{"formula": "ZrNbN₂", "sg": "P3̄m1", "xc": "PET-OMat-S (machine-learned potential)", "remark": "without LO-TO splitting", "highest phonon wavenumber at q = 0 (without LO–TO splitting) [1/cm]": 445}
{"formula": "GeZnO₂", "sg": "P3m1", "xc": "r2SCAN meta-GGA", "remark": "without LO-TO splitting", "highest phonon wavenumber at q = 0 (without LO–TO splitting) [1/cm]": 573}
{"formula": "SnGeSeTe", "sg": "R3m", "xc": "rVV10", "remark": "without LO-TO splitting", "highest phonon wavenumber at q = 0 (without LO–TO splitting) [1/cm]": 163}
{"formula": "Y₂InN₃", "sg": "P3̄m1", "xc": "PET-MAD-S 1.6 (machine-learned potential)", "remark": "without LO-TO splitting", "highest phonon wavenumber at q = 0 (without LO–TO splitting) [1/cm]": 575}
{"formula": "low cristobalite (silicon(IV) oxide)", "case": "-1.5% strain along the [001] axis, no transverse cell relaxation", "xc": "non-SCC DFTB (tight binding)", "remark": "without LO-TO splitting", "highest phonon wavenumber at q = 0 (without LO–TO splitting) [1/cm]": 1174, "experiment": "unstrained SiO2 (P41212): highest zone-centre phonon 1196 cm⁻¹ (powder, infrared spectroscopy)"}
{"formula": "TiSiC2", "sg": "P63mc", "xc": "r2SCAN meta-GGA", "remark": "without LO-TO splitting", "highest phonon wavenumber at q = 0 (without LO–TO splitting) [1/cm]": 816}
{"formula": "SrPbTi₂O₆", "sg": "P4mm", "xc": "r2SCAN meta-GGA", "remark": "without LO-TO splitting", "highest phonon wavenumber at q = 0 (without LO–TO splitting) [1/cm]": 776}
{"formula": "rock-salt thorium(IV) carbide", "xc": "rVV10", "remark": "without LO-TO splitting", "highest phonon wavenumber at q = 0 (without LO–TO splitting) [1/cm]": 167}
{"formula": "diamond-cubic germanium", "sg": "Fd3̄m", "xc": "GFN1-xTB (tight binding)", "remark": "without LO-TO splitting", "highest phonon wavenumber at q = 0 (without LO–TO splitting) [1/cm]": 227, "experiment": "highest zone-centre phonon 300 cm⁻¹ (at room temperature, by Raman spectroscopy, on intrinsic Ge)"}
{"formula": "MgPbO₂", "sg": "Amm2", "xc": "MACE-MPA-0+D3(BJ) (machine-learned potential)", "remark": "without LO-TO splitting", "highest phonon wavenumber at q = 0 (without LO–TO splitting) [1/cm]": 495}
{"formula": "GeSi7", "sg": "Amm2", "case": "+0.5% uniaxial strain along [001]", "xc": "CHGNet 0.3.0 (machine-learned potential)", "remark": "without LO-TO splitting", "highest phonon wavenumber at q = 0 (without LO–TO splitting) [1/cm]": 397}
{"formula": "CuZnS2", "sg": "P3m1", "case": "+2% biaxial strain in the (0001) plane", "xc": "GGA-PBEsol", "remark": "without LO-TO splitting", "highest phonon wavenumber at q = 0 (without LO–TO splitting) [1/cm]": 322}
{"formula": "YIn₃Te₄", "sg": "I422", "xc": "SevenNet-0 (machine-learned potential)", "remark": "without LO-TO splitting", "highest phonon wavenumber at q = 0 (without LO–TO splitting) [1/cm]": 133}
{"formula": "tiemannite (mercury(II) selenide)", "xc": "Stillinger-Weber (force field)", "remark": "without LO-TO splitting", "highest phonon wavenumber at q = 0 (without LO–TO splitting) [1/cm]": 216, "experiment": "highest zone-centre phonon 133 cm⁻¹ (90 K, Raman scattering)"}
{"formula": "ordered Mg₀.₅Cd₀.₅Te", "sg": "P4/mmm", "case": "[001] axis strained uniaxially by -1%", "xc": "DFT-LDA", "remark": "without LO-TO splitting", "highest phonon wavenumber at q = 0 (without LO–TO splitting) [1/cm]": 180}
{"formula": "yttrium oxytelluride", "sg": "I4/mmm", "xc": "GGA-PBE", "remark": "without LO-TO splitting", "highest phonon wavenumber at q = 0 (without LO–TO splitting) [1/cm]": 500}
{"formula": "ordered TlCl₀.₅Br₀.₅", "sg": "P4/mmm", "xc": "PET-MAD-S 1.6 (machine-learned potential)", "remark": "without LO-TO splitting", "highest phonon wavenumber at q = 0 (without LO–TO splitting) [1/cm]": 126}
{"formula": "rubidium fluoride", "sg": "P6₃/mmc", "xc": "WC", "remark": "without LO-TO splitting", "highest phonon wavenumber at q = 0 (without LO–TO splitting) [1/cm]": 175, "experiment": "RbF (Fm-3m): highest zone-centre phonon 156 cm⁻¹ (far-infrared reflection)"}
{"formula": "dhcp palladium", "xc": "EAM (force field)", "remark": "without LO-TO splitting", "highest phonon wavenumber at q = 0 (without LO–TO splitting) [1/cm]": 210}
{"formula": "RuPtPd₂Si₄", "sg": "Pm", "xc": "PET-OMat-S (machine-learned potential)", "remark": "without LO-TO splitting", "highest phonon wavenumber at q = 0 (without LO–TO splitting) [1/cm]": 399}
{"formula": "Ga₄Al₄N₇Sb", "sg": "Cm", "xc": "PET-OMat-S (machine-learned potential)", "remark": "without LO-TO splitting", "highest phonon wavenumber at q = 0 (without LO–TO splitting) [1/cm]": 764}
{"formula": "tungsten(IV) sulfide", "case": "2D sheet, uniaxially strained by +4.5% along a shortest lattice vector", "xc": "Stillinger-Weber (force field)", "remark": "without LO-TO splitting", "highest phonon wavenumber at q = 0 (without LO–TO splitting) [1/cm]": 486}
{"formula": "NiSiAs", "sg": "F4̄3m", "xc": "MACE-MPA-0 (machine-learned potential)", "remark": "without LO-TO splitting", "highest phonon wavenumber at q = 0 (without LO–TO splitting) [1/cm]": 221}
{"formula": "TiGe", "sg": "F-43m", "case": "on the lattice of SnGe", "xc": "PET-MAD-S 1.6 (machine-learned potential)", "remark": "without LO-TO splitting", "highest phonon wavenumber at q = 0 (without LO–TO splitting) [1/cm]": 176}